We ran PBE+MBD-FI on rhombohedral Bi2GeTe4 in R-3m (scheme: MBD-FI, parts: layers) and found that its volume from PBE with the MBD-FI many-body dispersion correction is 32.28 A^3/atom and its PBE+MBD-FI exfoliation energy is 17.3 meV Å⁻². When it is measured, the volume is 29.61 Å³/atom (diffraction).